TmNi2P2 (I4/mmm): calculated and measured properties

Lattice constant c. Calculations give 9.292 Å with DFT-PBEsol. Experiment gives 9.31 Å.

Lattice constant a. Calculations give 3.805 Å with DFT-PBEsol. Measurements give 3.823 Å.